Calculated properties

trigonal MgSiN2 (magnesium silicon nitride) (space group P3m1, no. 156) by DFT (PBE) -> formation energy -0.80 eV per atom
monoclinic Ir2B3 (iridium boride) (space group C2/m, no. 12) by DFT-LDA -> density of states within about 0.2 eV of the Fermi level 0.309 states/eV per atom
monoclinic ordered MgGe0.5Si0.5O3 (space group Cc, no. 9), -1.2% biaxial strain in the (010) plane by DFT (PBEsol) -> volume 10.4 Å³ per atom
rock-salt ZnO (space group Fm-3m) by HSE06 hybrid DFT -> calculated band gap 2.65 eV [experimental value: ZnO (P63mc): band gap = 3.4 eV]
orthorhombic Co3GeSi2 (space group Cmmm, no. 65), +2% biaxial strain in the (010) plane by DFT-LDA -> net magnetic moment 0.20 μB per atom
rhombohedral SrTiO2 (strontium titanium oxide) (space group R3m, no. 160) by vdW-DF-C09 (remark: doubtful) -> formation energy -2.53 eV per atom
hexagonal Mn3Pd3AsP2 (space group P-6, no. 174) by DFT (PBEsol) -> net magnetic moment 1.08 μB per atom
Sn4SSe2Te (space group Pm), on the lattice of Ge4SSe2Te by rev-vdW-DF2 -> mean distance to the nearest neighbour 2.716 Å, mean distance from the Sn site to its first shell of neighbours 2.744 Å
rhombohedral ordered Ge0.125Si0.875C (space group R3m, no. 160), -2% uniaxial strain along [0001] by PET-OMat-S+D3(BJ) (machine-learned potential) -> energy relative to the unstrained cell 7.219 meV/atom, uniaxial stress, positive in tension -10.94 GPa
NbWC (space group P3m1) by DFT (PBE) -> volume 13.3 Å³ per atom
triclinic CsSrBr3 (cesium strontium bromide) (space group P1, no. 1), at 1 GPa by DFT (PBE) (remark: doubtful) -> hole mass (harmonic mean over directions) 1.645 m_e
orthorhombic WTiSi2 (tungsten titanium silicide) (space group Pmm2, no. 25), +2% biaxial strain in the (001) plane by PET-MAD-S 1.6 (machine-learned potential) -> volume 14.7 Å³ per atom
monoclinic LiScN2I2 (space group P21/c, no. 14) by DFT (PBEsol) -> density of states within about 0.4 eV of the Fermi level 0.339 states/eV per atom
orthorhombic intermetallic CoPtPdNi (space group Pmmm, no. 47) by RPBE -> calculated band gap 0.00 eV
orthorhombic Ga3PAs2 (space group Imm2, no. 44), +2.25% shear strain between [010] and [100] by SevenNet-l3i5 (machine-learned potential) -> energy relative to the unstrained cell 0.815 meV/atom, shear stress 0.516 GPa
trigonal ordered Sn0.375Si0.625 (space group P3m1, no. 156) by DFT (PBEsol) -> volume 25.0 Å³ per atom
rhombohedral Sn2PbSi (tin lead silicide) (space group R3m, no. 160) by DFT (PBE) -> density of states within about 0.2 eV of the Fermi level 0.172 states/eV per atom, mean Fermi velocity 5.798 10⁵ m/s, shear modulus (Hill average) 20.34 GPa, Young's modulus (Hill average) 51.72 GPa, elastic constant C11 65.84 GPa, elastic constant C12 24.78 GPa
tetragonal BiAsO4 (bismuth arsenate) (space group I-4, no. 82) by DFT (PBEsol) -> lowest optical phonon at the zone centre (negative if imaginary) 46.09 cm⁻¹
Mn3FeSi4 (space group R3) by DFT (PBEsol) -> volume 11.0 Å³ per atom
trigonal ordered Mg0.375Cd0.25Zn0.375O (space group P3m1, no. 156), -1.5% uniaxial strain along [1-100] by PBE+D3 -> mean electron effective mass 0.19 electron masses
trirutile zinc tantalate by DFT (PBEsol) -> lowest optical phonon at the zone centre (negative if imaginary) 40.89 cm⁻¹
MgCoTe4 (space group P21/c) by SevenNet-0 (machine-learned potential) -> shear modulus (Hill average) 18.10 GPa, Young's modulus (Hill average) 48.96 GPa, Poisson's ratio (Hill average) 0.352, longitudinal speed of sound in a polycrystal 3.463 km/s, transverse speed of sound in a polycrystal 1.654 km/s, elastic Debye temperature 189.8 K
hexagonal Nb4VSe8 (niobium vanadium selenide) (space group P63/mmc, no. 194), at 4 GPa by r2SCAN meta-GGA -> change in volume -4.756 %
trigonal WCrS2Se2 (space group P3m1, no. 156), -2% biaxial strain in the (0001) plane by PET-MAD-S 1.6+D3(BJ) (machine-learned potential) (remark: without LO-TO splitting) -> highest zone-center phonon frequency 463 cm⁻¹